When C$_{12}$H$_{10}$O$_{2}$S$_{2}$ in P2$_{1}$/c is calculated with r²SCAN, the r2SCAN gap without the coupling is 1.86 eV.

When Sr$_{2}$CdO$_{2}$Br$_{2}$ in C2/m is calculated with r²SCAN, the r2SCAN gap without the coupling is 3.69 eV.

We ran r²SCAN on barium strontium niobium oxide (Ba$_{2}$Sr$_{3}$Nb$_{10}$O$_{30}$) in P1 and found that its r2SCAN gap without the coupling is 2.67 eV. Experiment gives Ba0.4Sr0.6Nb2O6 (tetragonal tungsten bronze, P4bm) a band gap of 3.35 eV (ceramic, UV-visible absorption).

When Fr$_{2}$GeTe$_{3}$O$_{12}$ in R$\bar{3}$m is calculated with r²SCAN, the r2SCAN gap without the coupling is 1.19 eV.

When CaPbTeO$_{6}$ in P312 is calculated with r²SCAN, the r2SCAN gap without the coupling is 2.31 eV.

We ran r²SCAN on Cu2TiSe3 in P21/m and found that its r2SCAN gap without the coupling is 0.27 eV.

When Cu2MgSe2 in P21 is calculated with r²SCAN, the r2SCAN gap without the coupling is 0.42 eV.

When thallium gallium fluoride (Tl$_{2}$GaF$_{5}$) in Cmcm is calculated with r²SCAN, the r2SCAN gap without the coupling is 4.50 eV.

We ran r²SCAN on ZCTC (CdZn(SCN)$_{4}$) in I$\bar{4}$ and found that its r2SCAN gap without the coupling is 3.93 eV.

When aluminium oxide (Al$_{2}$O$_{3}$) in C2/c is calculated with r²SCAN, the r2SCAN gap without the coupling is 5.26 eV. Experiment gives Al2O3 (phase not stated) a band gap of 8.8 eV (direct).

When potassium silver iodide (K$_{2}$AgI$_{3}$) in Pnma is calculated with r²SCAN, the r2SCAN gap without the coupling is 3.21 eV.

We ran r²SCAN on sodium lithium strontium hydride (NaLiSr$_{2}$H$_{6}$) in Fm$\bar{3}$m and found that its r2SCAN gap without the coupling is 2.33 eV.

We ran r²SCAN on Cs2UO2F4 in C2/m and found that its r2SCAN gap without the coupling is 2.89 eV.

We ran r²SCAN on sodium thallium indium bromide (Na$_{3}$TlIn$_{2}$Br$_{6}$) in C2/m and found that its r2SCAN gap without the coupling is 2.56 eV.

When the Ba-Ca-Bi compound Ba$_{2}$CaBi$_{2}$ in Cmc2$_{1}$ is calculated with r²SCAN, the r2SCAN gap without the coupling is 1.19 eV.

We ran r²SCAN on aluminium hydride (AlH$_{3}$) in R$\bar{3}$c and found that its r2SCAN gap without the coupling is 3.01 eV. In experiments on AlH3 (R-3c), the optical gap is 3.72 eV (powder, UV-vis diffuse reflectance absorption edge).

We ran r²SCAN on Cs$_{2}$B$_{6}$H$_{6}$ in Fm$\bar{3}$m and found that its r2SCAN gap without the coupling is 4.57 eV.

When C$_{7}$H$_{5}$CuN$_{4}$S in P2$_{1}$/c is calculated with r²SCAN, the r2SCAN gap without the coupling is 1.57 eV.

When strontium copper phosphide (Sr$_{6}$Cu$_{3}$P$_{5}$) in P4$_{2}$mc is calculated with r²SCAN, the r2SCAN gap without the coupling is 1.27 eV.

When barium cadmium fluoride (BaCd$_{2}$F$_{6}$) in P$\bar{3}$1m is calculated with r²SCAN, the r2SCAN gap without the coupling is 4.85 eV.

When SrSb$_{2}$F$_{10}$ in Cc is calculated with r²SCAN, the r2SCAN gap without the coupling is 3.97 eV.

We ran r²SCAN on potassium arsenide (K$_{2}$As) in R$\bar{3}$m and found that its r2SCAN gap without the coupling is 0.26 eV.

When calcium vanadium nitride (Ca$_{5}$VN$_{5}$) in Pbcm is calculated with r²SCAN, the r2SCAN gap without the coupling is 2.23 eV.

We ran r²SCAN on hydroxylborite (Mg$_{3}$(BO$_{3}$)(OH)$_{3}$) and found that its r2SCAN gap without the coupling is 4.10 eV.

We ran r²SCAN on LaBiCu$_{2}$O$_{2}$Se$_{2}$ in P4mm and found that its r2SCAN gap without the coupling is 0.44 eV.

When potassium sodium silver selenide (K$_{2}$NaAgSe$_{2}$) in Ibam is calculated with r²SCAN, the r2SCAN gap without the coupling is 1.74 eV.

When C$_{15}$H$_{9}$F$_{5}$N$_{2}$O$_{3}$ in P$\bar{1}$ is calculated with r²SCAN, the r2SCAN gap without the coupling is 2.71 eV.

We ran r²SCAN on CdInSbSe in R3m and found that its r2SCAN gap without the coupling is 0.15 eV.

We ran r²SCAN on K2ThF6 in Immm and found that its r2SCAN gap without the coupling is 7.45 eV.

When K4AuBr3 in Cmmm is calculated with r²SCAN, the r2SCAN gap without the coupling is 3.58 eV.

When FrK2At3 in P-3m1 is calculated with r²SCAN, the r2SCAN gap without the coupling is 3.46 eV.

When rubidium thallium molybdenum sulfide (RbTlMoS$_{4}$) in Cmcm is calculated with r²SCAN, the r2SCAN gap without the coupling is 0.92 eV.